We ran HSE on KTlO in C2/m, No. 12 (+1.6% uniaxial strain along [100], other dimensions held) and found that its theoretical band gap is 1.85 eV.
We ran mBEEF on CuAl2-type dimolybdenum boride (-3% biaxial strain in the (100) plane) and found that its theoretical band gap is 0.00 eV. Experiment gives unstrained Mo2B (I4/mcm) a band gap of 0 eV (a metal, no gap).
When Ti3VO8 in Immm (+1.5% biaxial strain in the (100) plane, other dimensions held) is calculated with HSE, the theoretical band gap is 2.30 eV.
We ran HSE12 on BaAg2GeS3Se in P21, No. 4 (-3% biaxial strain in the (100) plane, other dimensions held) and found that its theoretical band gap is 1.89 eV.
We ran HSE on Y2Ni3ZnGe4 in P-4m2, No. 115 and found that its theoretical band gap is 0.00 eV.
We ran r²SCAN on ZnCdSb8 in P-1 and found that its theoretical band gap is 0.00 eV.
When Mg2Sc2O5 in P63/mmc, No. 194 (-4.5% uniaxial strain along [1-100], other dimensions held) is calculated with r2SCANh, the theoretical band gap is 4.25 eV.
When ordered Sn0.5Ge0.5Sc2S4 in R3m, No. 160 (on the lattice of SnGeSc4Se8) is calculated with LMBJ, the theoretical band gap is 1.68 eV.
When MoZn in I4/mmm, No. 139 (-2% biaxial strain in the (100) plane) is calculated with r2SCAN+rVV10, the theoretical band gap is 0.00 eV.
We ran HSE on ZrSnS4 in P-4m2, No. 115 (-2% uniaxial strain along [001]) and found that its theoretical band gap is 1.84 eV.
We ran HSE on Zr3Ru3GeSi2 in P-62m, No. 189 and found that its theoretical band gap is 0.00 eV.
When Mg2SnSiN4 in I-42m is calculated with GGA-PBEsol, the theoretical band gap is 1.30 eV.
When In5B2N5P2 in R3m, No. 160 is calculated with rev-vdW-DF2, the theoretical band gap is 0.00 eV.
We ran MS-PBEl on Sc4Bi2PSe in P4/mmm, No. 123 and found that its theoretical band gap is 0.00 eV.
We ran evGW0@r2SCAN on alpha-cristobalite GeO2 in P41212 (-2.4% uniaxial strain along [110]) and found that its theoretical band gap is 6.70 eV. As measured, unstrained GeO2 (rutile, P42/mnm) has a band gap of 4.6 eV (single crystal, spectroscopic ellipsometry).
We ran TM on ZrTiVN4 in Cmc21, No. 36 and found that its theoretical band gap is 0.00 eV.